Computed values

When LiAlGe (space group F-43m) is calculated with DFT (PBEsol), the compression modulus is 60 GPa. We ran WC on Sr2RuO2S2 (space group Imm2) and found that its D(E) averaged from about 0.2 eV below to about 0.2 eV above E_F is 0.449 states/eV per atom. We ran PET-OMAD-S (machine-learned potential) on simple cubic Sn and found that its G_VRH is 15.55 GPa, its E_VRH is 42.24 GPa, its elastic stiffness coefficient c11 is 120.5 GPa, its elastic stiffness coefficient c12 is 14.08 GPa, its elastic stiffness coefficient c44 is 4.51 GPa and its Poisson's ratio from the Hill-averaged bulk and shear moduli is 0.358. Experimentally, Sn (I41/amd) has a shear modulus of 19 GPa (single crystal), a Young's modulus of 45 GPa (approximate) and a Poisson's ratio of 0.36. When NbW2CrC4 (space group Pmm2, #25) is calculated with DFT (PBE), the D(E) averaged from about 0.2 eV below to about 0.2 eV above E_F is 0.387 states/eV per atom. When Nb5Te4 (space group I4/m, #87) is calculated with r2SCAN meta-GGA, the mass per unit volume is 8.109 g/cc, the average nearest-neighbor distance ⟨d_NN⟩ is 2.812 angstrom, the a is 10.36 angstrom, the c-axis lattice parameter is 3.722 angstrom and the first-shell ⟨d⟩ at the Nb site is 2.892 angstrom. As measured, it has a = 10.231, c = 3.719 Å (Ti5Te4 type). We ran HSE06@PBE on ZnCdTe2 (space group R3m, #160) (-0.75% biaxial strain parallel to (0001)) and found that its computed energy band gap is 1.71 eV. We ran DFT-LDA on MnFePtNi (space group Pmmm) (+1.2% biaxial strain in the (001) plane) and found that its D(E) averaged from about 0.4 eV below to about 0.4 eV above E_F is 1.108 states/eV per atom, its highest spin moment of any atom is 2.754 μB, its strain energy per atom is 3.165 meV/atom and its mean biaxial stress (tension positive) is 3.550 GPa. When Co2SSb2O (space group Pm) is calculated with PET-OMAD-S (machine-learned potential), the V/N is 15.1 Å³/atom. When Al2BiLaO6 (space group R32, #155) is calculated with r2SCAN+D3(BJ)-ATM, the CBM effective mass is 0.33 m_0. We ran r2SCAN meta-GGA on AuPb2Sn2 (space group Ccc2) (+2% biaxial strain in the (001) plane, other dimensions held) and found that its average nearest-neighbor distance ⟨d_NN⟩ is 2.961 angstrom, its shortest bond length from Au to its first coordination sphere is 2.902 angstrom and its maximum first-shell bond length around gold is 3.051 angstrom. When Sn2Si2CGe3 (space group Cmm2, #35) is calculated with DFT-LDA, the V/N is 20.8 Å³/atom. We ran DFT (PBEsol) on AlInN2 (space group P3m1, #156) (using the GaAlN2 cell parameters) (remark: without LO-TO splitting) and found that its maximum zone-center phonon frequency (no LO-TO splitting) is 885 cm⁻¹.